Simulation summary

Formula & Symmetry & Case & measured & Method & Remark & Result \\
\hline
rock-salt LaTe & Fm-3m & - & - & PBE+D3(BJ) & - & electronic DOS in a window of about ±0.2 eV centered on the Fermi energy 0.581 states/eV per atom; Fermi-surface average of v$_F$ 8.153 10⁵ m/s \\
Ga$_2$PSb & P3m1 & - & - & rSCAN & - & electronic DOS in a window of about ±0.2 eV centered on the Fermi energy 0.026 states/eV per atom \\
ScGa$_2$InN$_4$ & Cmmm & - & - & r2SCAN & - & electronic DOS in a window of about ±0.2 eV centered on the Fermi energy 0.067 states/eV per atom \\
TaSiC$_2$ & R3m & - & - & PBE & - & electronic DOS in a window of about ±0.2 eV centered on the Fermi energy 0.379 states/eV per atom; Fermi-surface average of v$_F$ 3.747 10⁵ m/s \\
GaAl$_2$PN$_4$ & I$\bar{4}$2m & on the lattice of GaAl2BN4 & - & r2SCAN & - & electronic DOS in a window of about ±0.2 eV centered on the Fermi energy 0.278 states/eV per atom \\
MgPtSb & F$\bar{4}$3m & on the lattice of YPtSb & - & LDA & - & electronic DOS in a window of about ±0.2 eV centered on the Fermi energy 0.425 states/eV per atom; Fermi-surface average of v$_F$ 7.600 10⁵ m/s \\
tantalum disilicide (TaSi$_2$) & P6$_2$22 & on the lattice of CrSi2 & - & PBEsol & - & electronic DOS in a window of about ±0.2 eV centered on the Fermi energy 0.355 states/eV per atom \\
B2 YZn & Pm$\bar{3}$m & - & - & vdW-DF & - & electronic DOS in a window of about ±0.2 eV centered on the Fermi energy 1.148 states/eV per atom; Fermi-surface average of v$_F$ 3.044 10⁵ m/s \\
cubic rhenium trioxide & - & +2.4% biaxial strain in the (001) plane & - & PBEsol & doubtful & electronic DOS in a window of about ±0.2 eV centered on the Fermi energy 0.229 states/eV per atom \\
γ-CuTi-type TiAg & - & -1.5% biaxial strain in the (001) plane & - & PBEsol & - & electronic DOS in a window of about ±0.2 eV centered on the Fermi energy 0.529 states/eV per atom; unscreened plasma energy averaged over polarisation directions 4.375 eV; Drude plasma frequency for light polarized in the basal plane 4.721 eV; Drude ħω_p (c-axis component) 3.584 eV; directionally averaged resistivity–mean free path product 16.17 10⁻¹⁶ Ω m²; in-plane ρ$_0$ × λ (⊥ c) 15.85 10⁻¹⁶ Ω m² \\
niccolite (nickel arsenide) & - & +1.5% uniaxial strain along [0001], other dimensions held & - & optB88-vdW & - & electronic DOS in a window of about ±0.2 eV centered on the Fermi energy 0.597 states/eV per atom; Fermi-surface average of v$_F$ 5.649 10⁵ m/s; strain energy per atom 1.903 meV/atom; axial stress under uniaxial loading (tensile positive) 2.541 GPa \\
ScIn$_3$ & Pm$\bar{3}$m & on the lattice of LaIn3 & - & PBEsol & doubtful & electronic DOS in a window of about ±0.2 eV centered on the Fermi energy 0.530 states/eV per atom \\
epsilon-dititanium nitride & P4$_2$/mnm & +1.2% biaxial strain in the (001) plane & - & PBEsol & - & electronic DOS in a window of about ±0.2 eV centered on the Fermi energy 0.473 states/eV per atom; unscreened plasma energy averaged over polarisation directions 3.800 eV; Drude plasma frequency for light polarized in the basal plane 3.104 eV; Drude ħω_p (c-axis component) 4.904 eV; directionally averaged resistivity–mean free path product 12.88 10⁻¹⁶ Ω m²; in-plane ρ$_0$ × λ (⊥ c) 19.34 10⁻¹⁶ Ω m² \\
SrPb & Cmcm & - & - & PBEsol & - & electronic DOS in a window of about ±0.2 eV centered on the Fermi energy 0.472 states/eV per atom; G$_{Hill}$ 18.07 GPa; Young's modulus (Voigt–Reuss–Hill average) 45.49 GPa; ν$_H$ 0.259; speed of sound (longitudinal, polycrystalline) 2.834 km s⁻¹; aggregate shear-wave velocity V$_S$ 1.617 km s⁻¹ \\
TiWRuAg & P4mm & - & - & LDA & - & electronic DOS in a window of about ±0.2 eV centered on the Fermi energy 0.583 states/eV per atom; Fermi-surface average of v$_F$ 3.314 10⁵ m/s \\
Li$_2$CuPb & F$\bar{4}$3m & on the lattice of Li2CuSn & - & rVV10 & - & electronic DOS in a window of about ±0.2 eV centered on the Fermi energy 0.256 states/eV per atom; Fermi-surface average of v$_F$ 10.28 10⁵ m/s \\
MoTiGe$_2$Si$_2$ & F222 & - & - & PBE & - & electronic DOS in a window of about ±0.2 eV centered on the Fermi energy 0.481 states/eV per atom \\
PtRu$_3$ & Pmmm & on the lattice of PtCu3 & - & r2SCAN & - & electronic DOS in a window of about ±0.2 eV centered on the Fermi energy 0.873 states/eV per atom; Fermi-surface average of v$_F$ 5.517 10⁵ m/s; unscreened plasma energy averaged over polarisation directions 9.018 eV; directionally averaged resistivity–mean free path product 4.400 10⁻¹⁶ Ω m² \\
Heusler ZrCu$_2$Al & - & - & - & WC & - & electronic DOS in a window of about ±0.2 eV centered on the Fermi energy 0.318 states/eV per atom; Fermi-surface average of v$_F$ 7.075 10⁵ m/s \\
InAuPtSn & P3m1 & - & - & r2SCAN & - & electronic DOS in a window of about ±0.2 eV centered on the Fermi energy 0.416 states/eV per atom; Fermi-surface average of v$_F$ 9.033 10⁵ m/s \\
bcc niobium metal & - & +1.5% biaxial strain in the (001) plane & unstrained Nb (Im-3m): plasma energy = 7.21 eV (from infrared Drude fit, optical), plasma energy = 7.91 eV (from infrared Drude fit, optical), product of resistivity and mean free path = 3.72 10⁻¹⁶ Ω m² (the material constant of Mayadas et al.) & PBEsol & - & electronic DOS in a window of about ±0.2 eV centered on the Fermi energy 1.514 states/eV per atom; Fermi-surface average of v$_F$ 5.533 10⁵ m/s; unscreened plasma energy averaged over polarisation directions 9.244 eV; Drude plasma frequency for light polarized in the basal plane 9.140 eV; Drude ħω_p (c-axis component) 9.448 eV; directionally averaged resistivity–mean free path product 3.883 10⁻¹⁶ Ω m² \\
LaAl$_2$Ge$_2$ & P$\bar{3}$m1 & - & - & PBE & - & electronic DOS in a window of about ±0.2 eV centered on the Fermi energy 0.377 states/eV per atom \\
TaGa$_3$ & I4/mmm & - & - & r2SCAN & - & electronic DOS in a window of about ±0.2 eV centered on the Fermi energy 0.155 states/eV per atom; Fermi-surface average of v$_F$ 3.853 10⁵ m/s; directionally averaged resistivity–mean free path product 43.17 10⁻¹⁶ Ω m²; in-plane ρ$_0$ × λ (⊥ c) 48.34 10⁻¹⁶ Ω m²; ρ × λ parallel to the c axis 35.56 10⁻¹⁶ Ω m² \\
TaTiC & P3m1 & - & - & PBEsol & - & electronic DOS in a window of about ±0.2 eV centered on the Fermi energy 0.967 states/eV per atom; Fermi-surface average of v$_F$ 2.702 10⁵ m/s; unscreened plasma energy averaged over polarisation directions 4.369 eV; Drude plasma frequency for light polarized in the basal plane 4.346 eV; Drude ħω_p (c-axis component) 4.415 eV; directionally averaged resistivity–mean free path product 7.988 10⁻¹⁶ Ω m² \\